At the HSE06 level, HgBO2 in P-1, triclinic shows a computed energy gap of 3.25 eV.

According to PBE, TmTl3 in Pm-3m (remark: 4f moments left out) has a magnetization M of 0.00 μB/atom.

According to r²SCAN, RaCu2S2 in Fmmm, orthorhombic has a cell volume per atom of 22.9 A^3/atom.

According to r2SCAN+rVV10, HfP2S2 in P-3m1, trigonal has a heat of formation of -1.00 eV/atom.

According to PBEsol, SrCaNb2O6 in R3 has a heat of formation of -2.73 eV/atom.

At the r²SCAN level, AgCuFe2Te4 in Pm shows a cell volume per atom of 27.8 A^3/atom.

At the r²SCAN level, Ta4AlC3 in P63/mmc shows a shear modulus G of 158 GPa and a Young's modulus E of 391 GPa. As measured, it has a shear modulus of 132 GPa and a Young's modulus of 324 GPa.

At the a fit to the RPA's screening (on r2SCAN's bands) level, HgSeS2 in C2/c shows an inverse screening length of 1.21 Å⁻¹.

According to HSE06, Na2ZnPo2 in Ibam, orthorhombic has a computed E_g (direct) of 1.58 eV.

According to r2SCAN+U+rVV10, MnAlF5 in Cmcm, orthorhombic has a magnetization M of 0.00 μB/atom.

At the PBE level, CeAu2Si2 in I4/mmm, tetragonal shows a ρ of 10.18 g/cm^3, a decomposition energy (negative if stable) of -53 meV atom⁻¹, an atomisation energy per atom of 4.51 eV/atom and a density of states at the Fermi level of 1.24 per eV per atom.

At the r2SCAN+rVV10 level, MnSeO3 in Pnma, orthorhombic shows a ρ of 4.99 g/cm^3, a decomposition energy (negative if stable) of 109 meV atom⁻¹ and an atomisation energy per atom of 4.33 eV/atom.

At the r²SCAN level, RbAgCrO4 in P1, triclinic shows a computed E_g (direct) of 1.88 eV.

According to r²SCAN, Li6PdBr6Cl2 in I4/mmm, tetragonal has a cell volume per atom of 21.0 A^3/atom.

At the r²SCAN level, Nb4VSi3 in I4/mcm shows a ρ of 6.87 g/cm^3, a decomposition energy (negative if stable) of 4 meV atom⁻¹, an atomisation energy per atom of 6.26 eV/atom and a density of states at the Fermi level of 0.44 per eV per atom.

At the r²SCAN level, ScV2Os in Fm-3m, cubic shows a cell volume per atom of 15.3 A^3/atom.

At the r2SCAN+rVV10 level, MnNiP in P-62m, hexagonal shows a cell volume per atom of 11.7 A^3/atom.

At the PBE level, Cs2PdAs2 in Cmcm shows a ρ of 5.10 g/cm^3, a decomposition energy (negative if stable) of 213 meV atom⁻¹, an atomisation energy per atom of 2.53 eV/atom and a density of states at the Fermi level of 1.06 per eV per atom.

According to r²SCAN, K2MnVF6 in Fm-3m, cubic has a maximum local magnetic moment of 4.19 μ_B, a saturation magnetization of 0.16 T and an energy change from FM to the most stable non-FM ordering of -13 meV per magnetic atom.

According to r2SCAN+rVV10, Ba2TeO3 in Imm2 has a magnetization M of 0.00 μB/atom.

At the r²SCAN level, LiPdB in F-43m shows a heat of formation of 0.00 eV/atom.

According to PBE, KZnSb2 in P4/nmm, tetragonal has a magnetization M of 0.00 μB/atom.

According to r²SCAN, MoCoB in P-62m, hexagonal has a maximum local magnetic moment of 1.11 μ_B, a saturation magnetization of 0.00 T, a Fermi-level spin polarization magnitude of 0.0 % and an energy change from FM to the most stable non-FM ordering of -25 meV per magnetic atom.

According to r²SCAN, clinoenstatite-type MgGeO3 has a ρ of 4.43 g/cm^3, a decomposition energy (negative if stable) of -8 meV atom⁻¹ and an atomisation energy per atom of 5.17 eV/atom. Measurements on MgGeO3 (ilmenite, R-3) find a density of 4.97 g/cm³.